Calculated properties

GW (G₀W₀@PBE) run on HfO6Pb2Ti [Fm-3m, cubic], (001)-plane biaxial strain: +2.25% finished: theoretical band gap = 2.48 eV
PW91 run on TeZn, (110)-plane biaxial strain: -2% finished: theoretical band gap = 1.05 eV; vs experiment: unstrained TeZn (F-43m): band gap 2.26 eV (298 K)
GW (G₀W₀@PBE) run on BaSrOSe [P4/mmm], at 6 GPa finished: theoretical band gap = 2.50 eV
HSE06@PBE run on MgO, (001)-plane biaxial strain: +1.6% finished: theoretical band gap = 6.25 eV; vs experiment: unstrained MgO (rocksalt, Fm-3m): band gap 7.77 eV (300 K)
PBEsol run on B2Mn [P6/mmm, hexagonal], (0001)-plane biaxial strain: +3% finished: theoretical band gap = 0.00 eV; vs experiment: unstrained B2Mn (P6/mmm): band gap 0 eV (a metal, no gap)
PBEsol run on YSc2GaN4 [P4/mmm] finished: theoretical band gap = 0.20 eV
PBEsol run on MnPd [C2/m, monoclinic], at 12 GPa finished: theoretical band gap = 0.00 eV; vs experiment: MnPd (P4/mmm) at ambient pressure: band gap 0 eV (metallic, no gap)
PBE run on LuO4Ta [P-4m2, tetragonal], at 5 GPa finished: theoretical band gap = 2.10 eV
PBEsol run on TlSe-type GaInSe2 [I4/mcm, tetragonal], +1.5% (110) biaxial strain, out-of-plane dimension fixed finished: theoretical band gap = 0.00 eV
HSE06 run on HfGeTi2O8 [Pmm2], -3% biaxial strain in the (001) plane, other dimensions held finished: theoretical band gap = 4.30 eV
PBE run on Cd3S4Zn [P-43m, cubic] finished: theoretical band gap = 1.21 eV
rSCAN run on Zn2SSe [P3m1] finished: theoretical band gap = 2.10 eV
HSE06@PBE run on HfO8Si3 [P3m1, trigonal], constrained to the GeSi3O8 lattice finished: theoretical band gap = 6.26 eV
PBE run on NbSe3TeW [P3m1, trigonal] finished: theoretical band gap = 0.00 eV
PBEsol run on Mn2PtGa [Pmmm], -1% uniaxial strain along [010] finished: theoretical band gap = 0.00 eV
HSE06@PBE run on HfLi8O6 [R-3, rhombohedral], (0001)-plane biaxial strain: +1% finished: theoretical band gap = 7.05 eV
PBE0@PBE run on β-AlGaO3, (001)-plane biaxial strain: +0.75% finished: theoretical band gap = 5.79 eV; vs experiment: AlGaO3 (alloy, R-3c): band gap 6.45 eV (film, XPS energy-loss onset)
r²SCAN run on Ge2PbSn [Pmm2, orthorhombic], +4.5% [010]/[100] shear strain finished: theoretical band gap = 0.00 eV
PBE run on Cd3STe2 [Cm, monoclinic], (001)-plane biaxial strain: +1.2% finished: theoretical band gap = 0.25 eV
r²SCAN run on CMoNNb [R3m, rhombohedral], (0001)-plane biaxial strain: -1% finished: theoretical band gap = 0.00 eV
PBE0@PBE run on Na2NbO6Ta [P4/mmm, tetragonal] finished: theoretical band gap = 4.20 eV
HSEsol run on Se2Sn, 2D slab finished: theoretical band gap = 1.38 eV
GW (G₀W₀@PBE) run on C2SiTi [P3m1, trigonal] finished: theoretical band gap = 1.69 eV
PBEsol run on cubic AsB, +1.12% [110]/[001] shear strain finished: theoretical band gap = 1.02 eV; vs experiment: unstrained AsB (cubic (zinc blende), F-43m): band gap 1.82 eV (single crystal, 300 K, UV-visible absorption)
HSE06@PBE run on GaS [P6_3mc, hexagonal] finished: theoretical band gap = 2.22 eV; vs experiment: GaS (layered hexagonal, P63/mmc): band gap 2.52 eV (photoconductivity spectroscopy)
rSCAN run on In4N6SnZn [Cm, monoclinic] finished: theoretical band gap = 0.00 eV
PBE0@PBE run on AgBiI4 [Imma] finished: theoretical band gap = 2.69 eV; vs experiment: AgBiI4 (rudorffite, hexagonal setting, R-3m): band gap 1.72 eV (powder, UV-vis diffuse reflectance)
PBE run on La2O6SnTi [R-3, rhombohedral] finished: theoretical band gap = 1.38 eV
HSE06@PBE run on Li2NbO6Ta [R3, rhombohedral], at 5 GPa finished: theoretical band gap = 5.94 eV
PBE run on CdAlGaTe4 [I-4] finished: theoretical band gap = 1.47 eV
PBEsol run on Zr10AlPb6Sn [P-31m], +2.25% uniaxial strain along [11-20], other dimensions held finished: theoretical band gap = 0.00 eV
HSE06 run on AgAsSr [P6_3/mmc, hexagonal] finished: theoretical band gap = 0.28 eV